As measured, Ca2NiN2 (I4/mmm) has a volume of 15.56 Å³/atom (297 K, diffraction). We ran SevenNet-l3i5 (machine-learned potential) on Ca2NiN2 (I4/mmm, No. 139) and found that its volume per atom is 15.7 Å3/atom. When ZnHg2S3 (Cc, No. 9) is calculated with PET-OMat-S (machine-learned potential), the formation energy is -0.35 eV per atom. When 1T-nickel ditelluride is calculated with DFT (PBEsol) (remark: doubtful), the ħω_p (directional average) is 5.357 eV and the bare in-plane plasma frequency ωp,ab is 5.458 eV. We ran DFT (PBEsol) on CaLaPTe (R3m) (on the lattice of CaLaAsTe) and found that its frequency of the lowest Γ-point optical mode (negative values denote imaginary frequencies) is 90.35 1/cm, its mean high-frequency relative permittivity is 9.772 and its isotropically averaged refractive index n(λ → ∞) is 3.126. When MnNi (Pmma, No. 51) (fixed MnPt cell) is calculated with DFT-LDA, the net spin moment is 0.00 μ_B/atom. We ran PET-OMat-S (machine-learned potential) on ordered Mg0.25Hg0.75Te (P3m1, No. 156) (remark: without LO-TO splitting) and found that its top zone-centre optical mode is 239 1/cm. We ran HSE06 hybrid DFT on CsPbCO3F (P-6m2, No. 187) (+1% (0001) biaxial strain) and found that its frequency of the lowest Γ-point optical mode (negative values denote imaginary frequencies) is -100.5 1/cm. In the lab, YPO4 (I41/amd) shows a thermal conductivity of 12.02 W/(m K) (polycrystal, 98% dense, 293 K, from thermal diffusivity and specific heat). We ran r2SCAN meta-GGA on zircon-type yttrium phosphate and found that its frequency of the lowest Γ-point optical mode (negative values denote imaginary frequencies) is 116.3 1/cm, its lattice thermal conductivity (κxx + κyy + κzz)/3 at 300 K is 17.16 W/m-K, its lattice contribution to the thermal conductivity normal to the c axis at 300 K is 14.71 W/m-K, its lattice thermal conductivity in the c direction at 300 K is 22.06 W/m-K and its isotopically pure lattice thermal conductivity κ_pure at 300 K, averaged over x, y and z is 17.19 W/m-K. When YFe2P2 (I4/mmm, No. 139) (fixed YRu2P2 cell) is calculated with r2SCAN meta-GGA, the mean distance to the closest neighbouring atom is 2.446 Å and the average distance from the Fe site to its 4 nearest neighbors is 2.276 Å. When CaWO3 (R-3c, No. 167) is calculated with DFT-LDA (remark: doubtful: it includes the strain energy of another functional's geometry), the formation energy is -2.70 eV per atom. When Ga2AlTe3 (C2/m, No. 12) is calculated with PET-OMat-S+D3(BJ) (machine-learned potential), the formation energy is -0.32 eV per atom. We ran HSE06 hybrid DFT on BaZnGe (P63/mmc) (+0.8% biaxial strain in the (0001) plane) and found that its calculated Eg is 0.00 eV. When LaPdIn2Si (Imm2, No. 44) is calculated with r2SCAN meta-GGA, the formation energy is -0.63 eV per atom. We ran HSE06 hybrid DFT on Ta3Sn (Pm-3n, No. 223) (-1.2% (001) biaxial strain) and found that its density of states within about 0.2 eV of the Fermi energy is 0.794 states/eV per atom, its energy relative to the unstrained structure is 7.496 meV per atom and its average of the two in-plane principal stresses (tension taken as positive) is -4.973 GPa. We ran HSE06 hybrid DFT on β1-Cu3Al (-1% uniaxial deformation along [001]) (remark: without LO-TO splitting) and found that its top zone-centre optical mode is 281 1/cm. We ran DFT (PBEsol) on ordered Cr2Al0.5In0.5B2 (C2/m, No. 12) and found that its bulk modulus B0 is 220 GPa. We ran DFT (PBEsol) on lithium monoboride (P6_3/mmc, No. 194) (fixed IrB cell) (remark: without LO-TO splitting) and found that its top zone-centre optical mode is 597 1/cm. We ran MACE-MPA-0+D3(BJ) (machine-learned potential) on YInSe3 (P3m1, No. 156) and found that its frequency of the lowest Γ-point optical mode (negative values denote imaginary frequencies) is 29.32 1/cm. In experiments on NiIn2S4 (inverse spinel, Fd-3m), the density is 4.8 g/cm³. We ran rVV10 on nickel indium sulfide (C2/m, No. 12) and found that its calculated density is 4.295 g/cm^3, its mean distance to the closest neighbouring atom is 2.477 Å, its unit-cell edge length a is 6.672 Å, its unit-cell edge length b is 3.849 Å, its unit cell dimension c is 12.54 Å and its β angle of the conventional unit cell is 90.19 degrees. When Nb5Al (Cmmm, No. 65) is calculated with HSE06 hybrid DFT, the frequency of the lowest Γ-point optical mode (negative values denote imaginary frequencies) is 115.0 1/cm. When Ca3InO (Pm-3m, No. 221) is calculated with LDA+U (remark: without LO-TO splitting), the top zone-centre optical mode is 285 1/cm. We ran optB88-vdW on NaSrScF6 (P312, No. 149) and found that its frequency of the lowest Γ-point optical mode (negative values denote imaginary frequencies) is 58.34 1/cm. We ran evGW0@r2SCAN on MgAl2O4 spinel (Fd-3m) and found that its calculated Eg is 8.49 eV. In experiments on GeO2 (P42/mnm), the volume is 9.21 Å³/atom (diffraction). We ran DFT-LDA on rutile germanium dioxide (P4_2/mnm, No. 136) and found that its volume per atom is 9.2 Å3/atom. We ran DFT-LDA on ordered Li0.5Na0.5NbO3 (Pmm2, No. 25) (remark: doubtful) and found that its harmonic average of the effective mass of holes over crystal directions is 1.721 m₀. When Au3Pd2 (Immm, No. 71) is calculated with r2SCAN meta-GGA, the bulk modulus B0 is 165 GPa. When Hf2RhPt3 (P4mm) is calculated with r2SCAN meta-GGA (remark: without LO-TO splitting), the top zone-centre optical mode is 175 1/cm. When PdCuSb2 (P-3m1) is calculated with HISS, the density of states within about 0.2 eV of the Fermi energy is 0.302 states/eV per atom. We ran OFR2 on BAl3PSb3 (R3m, No. 160) and found that its formation energy is 0.14 eV per atom. When Pb7Se6Te (R3m, No. 160) is calculated with DFT (PBEsol) (remark: without LO-TO splitting), the top zone-centre optical mode is 167 1/cm. We ran HSE06 hybrid DFT on YInGa2N4 (P3m1, No. 156) (remark: doubtful: it includes the strain energy of another functional's geometry) and found that its formation energy is -0.51 eV per atom. We ran DFT (PBEsol) on AuCoTe2 (P6_3/mmc, No. 194) and found that its volume per atom is 23.3 Å3/atom.